Relaxed structures from a DFT study of interstitial Fe in Si3N4 (P31c)

They can include metastable forms and reference structures, such as a clean host or a free molecule. Learned potentials proposed many of the starting structures, and made any amorphous part.

A periodic cell (FeN48Si36, charge -1, atomic moments summing to 1.1 μB), relaxed in r2SCAN with forces of up to 0.13 eV/Å left:
85
Lattice="3.8763 -6.7139 5.6197 -7.7525 0 5.6197 -3.8763 -6.7139 -5.6197" pbc="T T T"
N -4.004 -6.748 -3.93
N -2.725 -8.815 -2.614
N -6.365 -6.697 -2.595
N -2.679 -4.58 -2.548
N -8.771 -6.469 -1.393
N -1.717 -11.099 -1.265
N -5.049 -9.343 -1.258
N -5.603 -4.418 -1.267
N -1.173 -2.643 -1.252
Si -3.577 -8.413 -1.179
N -3.888 -6.713 -1.15
N -1.022 -6.386 -1.191
Si -5.529 -6.159 -1.171
Si -2.574 -5.602 -1.141
Si -1.371 -9.983 0.017
Si -6.209 -9.594 0.013
Si -8.009 -7.257 0.029
Si -5.252 -3.296 0.009
Si -2.334 -2.914 0.008
Si -0.225 -7.258 0.057
N -2.645 -8.819 0.225
N -6.309 -6.778 0.213
N -2.693 -4.594 0.243
Fe -9.131 -5.689 1.127
N -1.176 -10.804 1.546
N -1.764 -2.342 1.549
N -5.593 -9.04 1.559
Si -10.269 -7.702 1.593
N -1.033 -7.03 1.575
N -5.048 -4.098 1.553
Si 0.269 -11.793 1.671
Si -2.571 -7.841 1.658
Si -5.517 -7.307 1.656
N -3.881 -6.722 1.669
Si -3.577 -5.023 1.669
Si -1.703 -0.618 1.652
N -8.493 -7.456 1.8
N -3.894 -11.18 2.476
N -7.761 -4.515 2.549
N -0.011 -4.469 2.505
Si -4.106 -12.875 2.752
Si -2.325 -10.543 2.816
Si -5.26 -10.174 2.831
Si -0.225 -6.151 2.827
Si -6.188 -3.835 2.838
Si 1.555 -3.771 2.812
Si -9.118 -3.459 2.831
Si -1.367 -3.441 2.827
Si -7.909 -6.276 2.931
N -2.675 -8.853 3.044
N 1.41 -6.694 3.047
N -6.567 -2.148 3.037
N -6.521 -11.34 3.077
N -6.249 -6.682 3.085
N -2.642 -4.61 3.052
N -1.033 -6.403 4.347
N -5.045 -9.335 4.358
N -5.577 -4.396 4.379
Si -6.407 -12.399 4.518
Si -3.569 -8.422 4.465
N -3.857 -6.718 4.502
Si -5.475 -6.122 4.505
Si 2.23 -6.126 4.469
Si -2.556 -5.588 4.483
Si -7.456 -1.716 4.478
N -0.027 -8.978 5.287
N -7.773 -8.935 5.332
N -3.889 -2.247 5.265
Si -6.198 -9.565 5.634
Si -0.241 -7.291 5.596
Si -5.234 -3.249 5.647
N -6.585 -11.247 5.838
N 1.385 -6.753 5.833
N -2.653 -8.851 5.854
N -6.324 -6.744 5.872
N -2.674 -4.579 5.867
N -6.523 -2.115 5.852
N -1.043 -7.036 7.113
N -5.565 -9.031 7.176
N -5.038 -4.086 7.176
Si -2.569 -7.847 7.275
Si -5.504 -7.296 7.298
N -3.88 -6.718 7.29
Si -3.568 -5.009 7.302
N -3.911 -6.733 10.088

A periodic cell (FeN48Si36, charge +3, net moment 5 μB), relaxed in HSE06 with forces of up to 0.13 eV/Å left:
85
Lattice="3.8763 -6.7139 5.6197 -7.7525 0 5.6197 -3.8763 -6.7139 -5.6197" pbc="T T T"
N -3.863 -6.719 -3.974
N -2.535 -8.87 -2.563
N -6.323 -6.697 -2.594
N -2.601 -4.626 -2.604
N -1.679 -11.123 -1.286
N -5.006 -9.344 -1.282
N -8.791 -6.383 -1.278
N -1.041 -6.422 -1.289
N -5.552 -4.403 -1.283
N -1.17 -2.609 -1.284
Si -3.547 -8.412 -1.158
N -3.872 -6.726 -1.171
Si -5.498 -6.131 -1.18
Si -2.578 -5.586 -1.161
Si -1.382 -10.012 0.001
Si -6.194 -9.616 -0.048
Si -7.96 -7.276 -0.048
Si -0.229 -7.231 0.001
Si -5.224 -3.279 0.003
Si -2.306 -2.887 0.003
N -2.625 -8.836 0.222
N -6.335 -6.738 0.205
N -2.669 -4.58 0.219
N -1.13 -10.772 1.528
N -1.012 -7.069 1.528
N -5.049 -4.12 1.532
N -1.664 -2.315 1.532
N -5.749 -9.024 1.599
Si -10.344 -7.862 1.62
Si -2.563 -7.846 1.65
Si -5.514 -7.261 1.621
N -8.695 -7.186 1.604
N -3.889 -6.729 1.646
Si -3.569 -5.016 1.637
Si -1.631 -0.585 1.638
Si 0.318 -11.726 1.65
N -3.858 -11.203 2.472
N -0.024 -4.49 2.47
N -7.754 -4.45 2.469
Si -4.083 -12.893 2.801
Si -2.287 -10.542 2.816
Si -5.154 -10.168 2.817
Si -0.236 -6.182 2.815
Si -8.005 -6.086 2.817
Si 1.521 -3.893 2.817
Si -6.177 -3.802 2.799
Si -1.376 -3.451 2.799
Si -9.115 -3.424 2.814
Fe -7.781 -8.939 2.965
N -2.704 -8.867 3.016
N 1.425 -6.654 3.015
N -2.64 -4.609 3.025
N -6.548 -2.127 3.026
N -6.555 -11.204 3.055
N -6.412 -6.795 3.054
N -5.039 -9.323 4.333
N -1.037 -6.423 4.336
N -5.589 -4.425 4.34
N -3.89 -6.717 4.449
Si -2.562 -5.607 4.438
Si -7.452 -1.698 4.438
Si -6.451 -12.297 4.46
Si -3.549 -8.408 4.459
Si -5.513 -6.155 4.46
Si 2.245 -6.157 4.46
N -7.755 -8.954 5.079
N -3.877 -2.241 5.25
N -0.002 -8.954 5.329
Si -6.149 -9.621 5.619
Si -0.23 -7.269 5.624
Si -5.229 -3.26 5.572
N -6.549 -11.286 5.841
N -2.632 -8.832 5.839
N -6.341 -6.743 5.84
N 1.418 -6.739 5.839
N -2.669 -4.578 5.824
N -6.508 -2.119 5.824
N -5.619 -9.022 7.147
N -1.044 -7 7.153
Si -3.528 -5.028 7.242
N -4.94 -3.94 7.221
Si -2.56 -7.834 7.256
Si -5.514 -7.291 7.268
N -3.885 -6.701 7.265
N -3.873 -6.707 10.071

A periodic cell (FeN48Si36, charge +2, net moment 4 μB), relaxed in HSE06:
85
Lattice="3.8763 -6.7139 5.6197 -7.7525 0 5.6197 -3.8763 -6.7139 -5.6197" pbc="T T T"
N -3.873 -6.712 -3.976
N -2.604 -8.866 -2.577
N -6.325 -6.7 -2.592
N -2.613 -4.616 -2.602
N -1.702 -11.128 -1.277
N -5.02 -9.343 -1.275
N -8.783 -6.397 -1.273
N -1.036 -6.394 -1.277
N -5.553 -4.402 -1.284
N -1.17 -2.611 -1.284
Si -3.557 -8.413 -1.164
N -3.873 -6.72 -1.169
Si -5.5 -6.133 -1.177
Si -2.573 -5.583 -1.162
Si -1.37 -10.002 -0.009
Si -6.189 -9.614 -0.027
Si -7.962 -7.273 -0.027
Si -0.228 -7.246 -0.008
Si -5.225 -3.279 0.003
Si -2.308 -2.885 0.003
N -2.626 -8.832 0.216
N -6.33 -6.738 0.21
N -2.677 -4.574 0.219
N -1.132 -10.772 1.526
N -1.013 -7.066 1.527
N -5.049 -4.113 1.534
N -1.672 -2.317 1.532
Si 0.317 -11.722 1.643
N -5.698 -9.028 1.589
Si -10.346 -7.854 1.629
Si -2.561 -7.846 1.643
Si -5.509 -7.266 1.632
N -8.717 -7.151 1.593
N -3.881 -6.724 1.644
Si -3.569 -5.013 1.64
Si -1.633 -0.586 1.639
N -3.85 -11.209 2.475
N -7.758 -4.452 2.476
N -0.024 -4.493 2.476
Si -4.087 -12.894 2.806
Si -2.285 -10.54 2.81
Si -5.161 -10.181 2.814
Si -0.232 -6.183 2.81
Si -7.997 -6.101 2.821
Si 1.523 -3.873 2.821
Si -6.181 -3.809 2.804
Si -9.117 -3.426 2.811
Si -1.368 -3.448 2.804
Fe -7.753 -8.945 2.875
N -6.521 -11.261 3.045
N -2.695 -8.863 3.017
N -6.379 -6.74 3.045
N 1.423 -6.671 3.018
N -2.638 -4.607 3.027
N -6.551 -2.13 3.025
N -5.032 -9.336 4.334
N -1.037 -6.423 4.335
N -5.583 -4.412 4.344
Si -2.563 -5.603 4.443
Si -7.451 -1.699 4.442
Si -6.442 -12.307 4.457
Si -3.554 -8.413 4.454
N -3.886 -6.718 4.451
Si 2.24 -6.152 4.457
Si -5.51 -6.144 4.457
N -7.753 -8.955 5.115
N -0.004 -8.954 5.324
N -3.877 -2.242 5.276
Si -6.163 -9.616 5.612
Si -0.23 -7.27 5.622
Si -5.231 -3.264 5.591
N -6.546 -11.29 5.836
N -2.63 -8.83 5.836
N -6.339 -6.74 5.836
N 1.417 -6.745 5.839
N -2.671 -4.58 5.829
N -6.508 -2.114 5.827
N -5.612 -9.024 7.144
N -1.04 -7.007 7.152
N -4.963 -3.971 7.214
Si -2.561 -7.836 7.257
Si -5.517 -7.292 7.262
N -3.886 -6.708 7.263
Si -3.537 -5.027 7.252
N -3.877 -6.71 10.072

A periodic cell (FeN48Si36, charge +1, net moment 3 μB), relaxed in HSE06 with forces of up to 0.13 eV/Å left:
85
Lattice="3.8763 -6.7139 5.6197 -7.7525 0 5.6197 -3.8763 -6.7139 -5.6197" pbc="T T T"
N -3.881 -6.713 -3.975
N -2.651 -8.865 -2.589
N -6.329 -6.695 -2.589
N -2.623 -4.611 -2.597
N -1.702 -11.126 -1.265
N -5.032 -9.336 -1.276
N -8.786 -6.406 -1.276
N -1.033 -6.396 -1.265
N -5.557 -4.401 -1.279
N -1.168 -2.614 -1.279
Si -3.56 -8.414 -1.164
N -3.876 -6.717 -1.165
Si -5.503 -6.132 -1.172
Si -2.567 -5.586 -1.163
Si -1.354 -9.992 -0.003
Si -6.175 -9.62 -0.009
Si -7.968 -7.253 -0.009
Si -0.225 -7.265 -0.002
Si -5.223 -3.278 0.004
Si -2.308 -2.886 0.004
N -2.628 -8.829 0.217
N -6.329 -6.736 0.214
N -2.677 -4.574 0.219
N -1.151 -10.794 1.531
N -1.022 -7.04 1.532
N -5.044 -4.106 1.535
N -1.68 -2.317 1.535
Si 0.311 -11.724 1.644
N -5.616 -9.03 1.564
Si -10.337 -7.846 1.637
Si -2.558 -7.841 1.644
Si -5.504 -7.272 1.637
N -8.758 -7.064 1.564
N -3.875 -6.716 1.645
Si -3.565 -5.01 1.642
Si -1.636 -0.584 1.642
Fe -7.756 -8.954 2.422
N -3.862 -11.2 2.496
N -7.756 -4.461 2.496
N -0.017 -4.489 2.496
Si -4.093 -12.885 2.809
Si -2.294 -10.538 2.813
Si -5.187 -10.166 2.831
Si -0.227 -6.178 2.813
Si -7.99 -6.125 2.831
Si 1.541 -3.859 2.831
Si -6.182 -3.818 2.809
Si -9.114 -3.434 2.814
Si -1.361 -3.447 2.809
N -6.508 -11.293 3.031
N -2.683 -8.857 3.024
N -6.353 -6.705 3.031
N 1.423 -6.682 3.024
N -2.635 -4.605 3.03
N -6.548 -2.135 3.03
N -1.034 -6.42 4.34
N -5.57 -4.408 4.343
N -5.024 -9.341 4.354
Si -2.56 -5.602 4.448
Si -7.449 -1.701 4.448
Si -6.444 -12.306 4.456
Si -3.556 -8.417 4.457
N -3.881 -6.718 4.455
Si -5.508 -6.143 4.456
Si 2.24 -6.146 4.457
N -7.755 -8.954 5.225
N -0.002 -8.954 5.319
N -3.879 -2.24 5.358
Si -6.18 -9.605 5.618
Si -0.229 -7.271 5.624
Si -5.245 -3.276 5.611
N -6.551 -11.29 5.837
N -2.624 -8.829 5.838
N -6.333 -6.743 5.837
N 1.417 -6.747 5.838
N -2.67 -4.584 5.834
N -6.512 -2.115 5.835
N -5.587 -9.029 7.152
N -1.035 -7.012 7.155
N -5.014 -4.055 7.184
Si -2.558 -7.841 7.261
Si -5.513 -7.298 7.264
N -3.881 -6.72 7.265
Si -3.547 -5.031 7.256
N -3.879 -6.714 10.075

A periodic cell (FeN48Si36, net moment 2 μB), relaxed in HSE06 with forces of up to 0.15 eV/Å left:
85
Lattice="3.8763 -6.7139 5.6197 -7.7525 0 5.6197 -3.8763 -6.7139 -5.6197" pbc="T T T"
N -3.896 -6.733 -3.966
N -2.663 -8.861 -2.568
N -6.355 -6.674 -2.575
N -2.641 -4.63 -2.593
N -1.71 -11.128 -1.28
N -5.039 -9.377 -1.268
N -8.8 -6.431 -1.262
N -1.053 -6.428 -1.26
N -5.58 -4.416 -1.263
N -1.182 -2.627 -1.286
Si -3.58 -8.444 -1.156
N -3.902 -6.747 -1.162
Si -2.594 -5.619 -1.165
Si -5.526 -6.149 -1.148
Si -1.37 -10.012 0.006
Si -6.188 -9.625 0.008
Si -7.991 -7.287 0.015
Si -0.244 -7.292 0.01
Si -5.233 -3.295 0.014
Si -2.327 -2.922 0.031
N -2.646 -8.85 0.231
N -6.35 -6.757 0.232
N -2.774 -4.611 0.208
Fe -0.23 -3.632 0.579
N -1.179 -10.831 1.54
N -5.584 -9.051 1.543
N -8.794 -7.032 1.548
N -1.051 -7.046 1.543
Si 0.296 -11.745 1.646
N -5.066 -4.113 1.552
N -1.793 -2.284 1.598
Si -2.585 -7.863 1.655
Si -10.324 -7.844 1.668
Si -5.532 -7.319 1.656
N -3.904 -6.746 1.664
Si -3.606 -5.044 1.657
Si -1.662 -0.563 1.661
N -3.895 -11.203 2.512
N -7.767 -4.497 2.518
N -0.011 -4.515 2.489
Si -4.125 -12.885 2.826
Si -2.32 -10.565 2.823
Si -5.24 -10.171 2.822
Si -7.993 -6.18 2.828
Si -0.24 -6.211 2.825
Si -6.2 -3.842 2.831
Si 1.562 -3.832 2.8
Si -9.118 -3.468 2.809
Si -1.384 -3.46 2.809
N -6.507 -11.342 3.037
N -2.688 -8.877 3.04
N -6.351 -6.711 3.043
N 1.406 -6.723 3.037
N -2.644 -4.636 3.026
N -6.56 -2.155 3.035
N -5.054 -9.349 4.352
N -1.043 -6.428 4.354
N -5.572 -4.423 4.358
Si -7.456 -1.707 4.449
Si -6.452 -12.325 4.465
Si -3.577 -8.438 4.465
N -3.89 -6.737 4.47
Si -5.52 -6.16 4.464
Si 2.224 -6.146 4.459
Si -2.575 -5.614 4.458
N -7.774 -8.974 5.318
N -0.016 -8.967 5.319
N -3.882 -2.258 5.319
Si -6.201 -9.618 5.626
Si -0.235 -7.284 5.634
Si -5.227 -3.297 5.636
N -6.567 -11.305 5.842
N -2.639 -8.847 5.846
N -6.351 -6.761 5.848
N 1.401 -6.737 5.847
N -2.685 -4.597 5.842
N -6.479 -2.092 5.833
N -5.58 -9.052 7.156
N -1.045 -7.033 7.163
N -5.021 -4.108 7.169
Si -2.572 -7.857 7.269
Si -5.52 -7.318 7.271
N -3.891 -6.737 7.276
Si -3.563 -5.039 7.273
N -3.898 -6.726 10.085

A periodic cell (FeN48Si36, charge -1, net moment 1 μB), relaxed in HSE06 with forces of up to 0.14 eV/Å left:
85
Lattice="3.8763 -6.7139 5.6197 -7.7525 0 5.6197 -3.8763 -6.7139 -5.6197" pbc="T T T"
N -3.89 -6.738 -3.929
N -2.661 -8.858 -2.572
N -2.641 -4.617 -2.556
N -6.328 -6.741 -2.548
N -1.689 -11.126 -1.254
N -5.022 -9.331 -1.262
N -5.6 -4.424 -1.253
N -8.757 -6.425 -1.245
N -1.049 -6.415 -1.247
N -1.172 -2.62 -1.235
Si -3.552 -8.416 -1.141
N -3.88 -6.72 -1.132
Si -5.519 -6.159 -1.114
Si -2.576 -5.597 -1.126
Si -1.354 -10.003 0.032
Si -6.168 -9.58 0.029
Si -7.945 -7.262 0.048
Si -0.22 -7.281 0.013
Si -5.306 -3.247 -0.003
Si -2.334 -2.885 0.023
N -2.622 -8.826 0.239
N -2.683 -4.57 0.244
N -6.291 -6.791 0.285
N -5.057 -4.076 1.54
N -1.688 -2.318 1.542
N -1.173 -10.815 1.569
N -5.549 -9.079 1.572
N -8.792 -7.012 1.56
N -1.017 -7.019 1.553
Si 0.279 -11.751 1.69
Si -10.315 -7.841 1.663
Si -2.55 -7.838 1.677
N -3.851 -6.696 1.674
Si -3.574 -4.993 1.674
Si -1.639 -0.594 1.67
Si -5.448 -7.352 1.772
N -3.838 -11.281 2.404
N -7.778 -4.454 2.534
N 0.021 -4.467 2.495
Si -4.09 -12.93 2.824
Si -2.336 -10.541 2.837
Si -5.18 -10.29 2.809
Si -0.197 -6.154 2.813
Si -8.018 -6.128 2.837
Si -6.191 -3.821 2.83
Si 1.589 -3.831 2.827
Si -1.323 -3.426 2.816
Si -9.124 -3.441 2.867
N -6.498 -11.406 3.012
N -2.708 -8.861 3.034
N 1.44 -6.687 3.028
N -6.367 -6.588 3.031
N -2.599 -4.561 3.034
N -6.568 -2.136 3.034
Fe -6.018 -8.253 4.09
Si -3.776 -8.354 4.382
N -0.957 -6.358 4.362
N -5.561 -4.374 4.362
Si -6.422 -12.332 4.474
N -4.873 -9.835 4.454
N -3.75 -6.574 4.509
Si -5.401 -6.116 4.467
Si 2.248 -6.15 4.469
Si -2.465 -5.518 4.479
Si -7.443 -1.709 4.468
N -0.031 -8.962 5.314
N -3.87 -2.232 5.347
N -7.753 -8.981 5.354
Si -0.229 -7.276 5.635
Si -5.219 -3.265 5.639
Si -6.131 -9.711 5.694
N -2.695 -8.789 5.792
N -6.331 -6.731 5.839
N -6.603 -11.361 5.885
N 1.425 -6.765 5.854
N -2.623 -4.541 5.875
N -6.503 -2.112 5.855
N -5.59 -9.056 7.214
Si -2.586 -7.859 7.234
N -1.036 -7.059 7.169
N -5.023 -4.098 7.165
Si -5.51 -7.321 7.258
N -3.894 -6.732 7.268
Si -3.56 -5.04 7.251
N -3.877 -6.73 10.101

A periodic cell (FeN48Si36, charge -2), relaxed in HSE06:
85
Lattice="3.8763 -6.7139 5.6197 -7.7525 0 5.6197 -3.8763 -6.7139 -5.6197" pbc="T T T"
N -4.035 -6.75 -3.937
N -2.713 -8.79 -2.63
N -6.371 -6.685 -2.611
N -2.729 -4.512 -2.498
N -8.76 -6.517 -1.426
N -1.708 -11.091 -1.269
N -5.042 -9.334 -1.258
N -5.609 -4.418 -1.271
Si -3.562 -8.403 -1.197
N -3.887 -6.705 -1.154
N -1.027 -6.39 -1.18
Si -5.531 -6.16 -1.185
Si -2.575 -5.591 -1.15
N -1.18 -2.63 -1.245
Si -1.359 -9.987 0.025
Si -6.211 -9.587 0.012
Si -8.019 -7.266 0.026
Si -5.258 -3.304 0.009
Si -2.344 -2.914 0.008
Si -0.229 -7.263 0.059
N -2.635 -8.813 0.219
N -6.306 -6.789 0.19
N -2.699 -4.594 0.251
Fe -9.121 -5.758 1.172
N -1.161 -10.818 1.541
N -1.783 -2.343 1.548
N -5.592 -9.043 1.562
Si -10.223 -7.609 1.562
N -1.038 -7.02 1.577
N -5.067 -4.111 1.552
Si -1.717 -0.614 1.64
Si 0.321 -11.822 1.685
Si -2.578 -7.839 1.653
Si -5.546 -7.305 1.653
N -3.894 -6.725 1.672
Si -3.586 -5.025 1.673
N -8.395 -7.532 1.774
N -3.893 -11.176 2.476
N -7.804 -4.521 2.533
N -0.006 -4.454 2.51
Si -4.114 -12.872 2.74
Si -2.315 -10.552 2.802
Si -5.264 -10.181 2.841
Si -0.226 -6.135 2.825
Si -6.226 -3.859 2.833
Si 1.564 -3.744 2.808
Si -9.138 -3.453 2.846
Si -1.364 -3.43 2.828
Si -7.96 -6.304 2.905
N -2.676 -8.857 3.037
N 1.41 -6.676 3.043
N -6.591 -2.165 3.029
N -6.501 -11.362 3.107
N -6.263 -6.647 3.076
N -2.638 -4.608 3.052
N -1.044 -6.407 4.336
N -5.044 -9.321 4.358
N -5.59 -4.394 4.376
Si -3.568 -8.417 4.458
N -3.862 -6.713 4.5
Si -5.486 -6.115 4.498
Si 2.242 -6.119 4.467
Si -2.562 -5.58 4.489
Si -7.451 -1.718 4.491
Si -6.353 -12.446 4.61
N -3.884 -2.261 5.235
N -0.039 -8.984 5.29
N -7.761 -8.94 5.345
Si -6.183 -9.565 5.646
Si -0.253 -7.297 5.585
Si -5.232 -3.243 5.646
N -2.65 -8.847 5.847
N 1.371 -6.76 5.814
N -6.529 -11.237 5.877
N -6.326 -6.748 5.869
N -2.668 -4.576 5.877
N -6.521 -2.123 5.859
N -1.051 -7.035 7.098
N -5.559 -9.017 7.185
N -5.029 -4.088 7.175
Si -2.574 -7.851 7.279
Si -5.501 -7.287 7.299
N -3.877 -6.713 7.292
Si -3.553 -5.004 7.329
N -3.904 -6.733 10.097

A periodic cell (FeN48Si36, charge -3, net moment 1 μB), relaxed in HSE06:
85
Lattice="3.8763 -6.7139 5.6197 -7.7525 0 5.6197 -3.8763 -6.7139 -5.6197" pbc="T T T"
N -3.945 -6.707 -3.948
N -2.723 -8.853 -2.578
N -6.375 -6.704 -2.558
N -2.685 -4.594 -2.55
N -1.695 -11.133 -1.267
N -5.077 -9.338 -1.265
N -5.587 -4.394 -1.259
N -3.958 -6.723 -1.187
N -8.8 -6.433 -1.242
N -1.2 -6.408 -1.17
N -1.188 -2.666 -1.238
Si -3.605 -8.411 -1.142
Si -5.571 -6.143 -1.107
Si -2.677 -5.564 -1.086
Si -1.343 -10.004 -0.009
Si -6.211 -9.584 0.046
Si -0.196 -7.222 -0.031
Si -5.215 -3.162 -0.047
Si -2.38 -2.908 0.008
Si -7.996 -7.251 0.094
N -2.619 -8.881 0.192
N -6.36 -6.739 0.281
N -2.812 -4.549 0.271
N -1.169 -10.801 1.538
N -5.553 -9.07 1.539
N -8.914 -6.965 1.539
N -3.759 -6.787 1.488
N -4.923 -3.604 1.527
N -1.75 -2.308 1.541
Si -2.515 -7.861 1.602
N -0.956 -7.093 1.557
Si 0.296 -11.735 1.684
Si -10.38 -7.819 1.659
Si -1.682 -0.582 1.671
Si -5.474 -7.154 1.847
Si -3.82 -5.009 1.778
N -3.883 -11.231 2.524
N -0.026 -4.474 2.505
N -5.314 -5.554 2.597
N -7.766 -4.606 2.576
Si -4.136 -12.914 2.838
Si -2.32 -10.552 2.827
Si -5.232 -10.191 2.778
Si -0.22 -6.172 2.808
Si -6.122 -3.986 2.803
Si 1.539 -3.823 2.838
Si -1.407 -3.451 2.816
Si -7.984 -6.361 2.95
Si -9.066 -3.529 2.858
N -6.501 -11.363 3.045
N -2.688 -8.872 3.005
N 1.428 -6.691 3.035
N -6.646 -2.203 3.02
N -2.665 -4.588 3.053
Fe -6.522 -7.908 3.65
N -5.071 -9.344 4.337
Si -5.462 -6.089 4.272
Si -3.592 -8.353 4.4
N -1.005 -6.346 4.357
Si -6.454 -12.344 4.476
N -3.811 -6.68 4.524
Si 2.239 -6.154 4.465
Si -2.551 -5.558 4.47
N -5.687 -4.336 4.52
Si -7.467 -1.758 4.454
N 0.009 -8.868 5.144
N -7.732 -8.965 5.281
N -3.916 -2.224 5.399
Si -0.235 -7.239 5.613
Si -6.171 -9.638 5.676
Si -5.278 -3.252 5.706
N -2.663 -8.779 5.769
N -6.293 -6.768 5.837
N -6.575 -11.313 5.856
N 1.401 -6.705 5.865
N -2.682 -4.568 5.871
N -6.565 -2.099 5.881
N -5.551 -9.078 7.191
N -1.046 -7.049 7.161
N -5.032 -4.075 7.234
Si -2.581 -7.908 7.271
Si -5.506 -7.321 7.26
N -3.879 -6.737 7.302
Si -3.58 -5.036 7.275
N -3.896 -6.745 10.106

A periodic cell (FeN48Si36, charge +4), relaxed in HSE06 with forces of up to 0.16 eV/Å left:
85
Lattice="3.8763 -6.7139 5.6197 -7.7525 0 5.6197 -3.8763 -6.7139 -5.6197" pbc="T T T"
N -3.871 -6.72 -3.986
N -2.567 -8.876 -2.592
N -6.334 -6.715 -2.598
N -2.59 -4.654 -2.614
N -1.681 -11.136 -1.257
N -5.019 -9.335 -1.292
N -8.793 -6.412 -1.292
N -1.037 -6.418 -1.257
N -5.549 -4.401 -1.302
N -1.171 -2.624 -1.301
Si -3.53 -8.4 -1.16
N -3.869 -6.724 -1.179
Si -5.484 -6.12 -1.211
Si -2.564 -5.59 -1.157
Si -1.347 -9.998 0
Si -6.104 -9.684 -0.031
N -7.749 -8.963 0.032
Si -0.217 -7.276 0
Si -7.947 -7.178 -0.029
Si -5.214 -3.29 -0.009
Si -2.301 -2.89 -0.009
N -2.63 -8.843 0.218
N -6.32 -6.715 0.188
N -2.665 -4.578 0.215
N -1.135 -10.791 1.529
N -1.011 -7.064 1.528
N -5.049 -4.14 1.52
N -1.646 -2.322 1.519
Si 0.316 -11.725 1.642
N -5.78 -9.024 1.611
Si -10.399 -7.889 1.611
Si -2.547 -7.85 1.643
N -8.682 -7.232 1.612
Si -5.497 -7.205 1.611
N -3.874 -6.728 1.634
Si -3.556 -5.011 1.626
Si -1.638 -0.594 1.627
Fe -7.746 -8.96 2.125
N -3.866 -11.2 2.47
N -7.755 -4.484 2.471
N 0.003 -4.497 2.468
Si -4.083 -12.893 2.776
Si -2.285 -10.537 2.799
Si -0.215 -6.197 2.8
Si -6.181 -3.825 2.777
Si -1.353 -3.46 2.775
Si -9.118 -3.443 2.799
Si -5.151 -10.175 2.879
Si -7.997 -6.11 2.878
Si 1.53 -3.89 2.88
N -6.539 -11.228 3.029
N -2.721 -8.87 3.005
N -6.392 -6.787 3.03
N 1.445 -6.655 3.007
N -2.633 -4.598 3.02
N -6.53 -2.148 3.021
N -1.023 -6.435 4.319
N -5.559 -4.43 4.329
N -5.024 -9.335 4.363
N -3.872 -6.729 4.44
Si -2.543 -5.631 4.408
Si -7.467 -1.709 4.409
Si -6.471 -12.303 4.46
Si -3.544 -8.427 4.463
Si -5.494 -6.187 4.461
Si 2.241 -6.158 4.462
N -7.749 -8.963 5.175
N 0.003 -8.962 5.325
Si -6.177 -9.614 5.62
Si -0.227 -7.28 5.611
Si -5.32 -3.313 5.591
N -6.534 -11.303 5.838
N -2.617 -8.845 5.835
N 1.417 -6.751 5.836
N -6.329 -6.741 5.839
N -2.643 -4.61 5.808
N -6.532 -2.135 5.808
N -5.595 -9.034 7.148
N -1.048 -7 7.139
Si -2.549 -7.856 7.246
Si -3.477 -5.077 7.232
N -4.909 -3.918 7.234
Si -5.511 -7.311 7.263
N -3.877 -6.721 7.254
N -3.876 -6.722 10.06

A periodic cell (FeN48Si36, charge +4, net moment 6 μB), relaxed in HSE06:
85
Lattice="3.8763 -6.7139 5.6197 -7.7525 0 5.6197 -3.8763 -6.7139 -5.6197" pbc="T T T"
N -3.857 -6.728 -3.894
N -2.544 -8.886 -2.56
N -6.323 -6.701 -2.591
N -2.595 -4.628 -2.598
N -1.673 -11.138 -1.293
N -5.011 -9.359 -1.291
N -8.79 -6.39 -1.288
N -1.026 -6.424 -1.295
N -5.55 -4.4 -1.295
N -1.161 -2.612 -1.292
Si -3.542 -8.471 -1.157
Si -5.535 -6.114 -1.176
Si -2.528 -5.567 -1.156
N -3.866 -6.732 -1.119
Si -6.204 -9.632 -0.062
Si -7.972 -7.293 -0.059
Si -1.361 -10.033 -0.011
Si -0.207 -7.244 -0.015
Si -5.221 -3.272 -0.01
Si -2.299 -2.875 -0.01
N -2.612 -8.858 0.215
N -6.345 -6.745 0.198
N -2.658 -4.572 0.215
N -1.122 -10.781 1.524
N -0.995 -7.082 1.514
N -5.05 -4.121 1.517
N -1.659 -2.321 1.525
N -5.755 -9.041 1.588
Si -10.327 -7.882 1.629
Si -2.524 -7.873 1.632
Si -5.538 -7.285 1.606
N -8.686 -7.206 1.6
N -3.879 -6.738 1.552
Si -3.565 -4.986 1.622
Si -1.639 -0.599 1.644
Si 0.328 -11.72 1.657
N -3.856 -11.216 2.458
N -7.75 -4.461 2.458
N -0.018 -4.503 2.456
Si -4.088 -12.902 2.791
Si -2.289 -10.549 2.798
Si -5.148 -10.181 2.81
Si -0.219 -6.194 2.805
Si -7.995 -6.1 2.804
Si 1.527 -3.911 2.812
Si -6.177 -3.808 2.79
Si -1.364 -3.463 2.781
Si -9.103 -3.427 2.807
Fe -7.753 -8.993 2.946
N -2.704 -8.871 2.999
N -6.394 -6.794 3.041
N 1.439 -6.665 3.009
N -2.633 -4.622 3.009
N -6.548 -2.134 3.018
N -6.557 -11.208 3.051
N -5.03 -9.338 4.324
N -1.027 -6.431 4.324
N -5.586 -4.426 4.33
Si -3.548 -8.425 4.443
N -3.884 -6.726 4.375
Si -5.511 -6.151 4.445
Si -2.547 -5.615 4.423
Si -7.444 -1.706 4.436
Si -6.444 -12.302 4.461
Si 2.247 -6.166 4.458
N -7.744 -8.967 5.068
N -3.878 -2.252 5.225
N 0.003 -8.956 5.319
Si -6.137 -9.632 5.613
Si -0.223 -7.273 5.616
Si -5.229 -3.266 5.565
N -6.542 -11.298 5.845
N -2.629 -8.828 5.825
N -6.323 -6.752 5.826
N 1.429 -6.747 5.841
N -2.67 -4.595 5.81
N -6.505 -2.122 5.825
N -5.612 -9.03 7.14
N -1.039 -7.008 7.142
Si -2.552 -7.843 7.249
N -3.878 -6.71 7.245
Si -3.526 -5.035 7.232
N -4.932 -3.941 7.217
Si -5.509 -7.301 7.26
N -3.869 -6.714 10.094
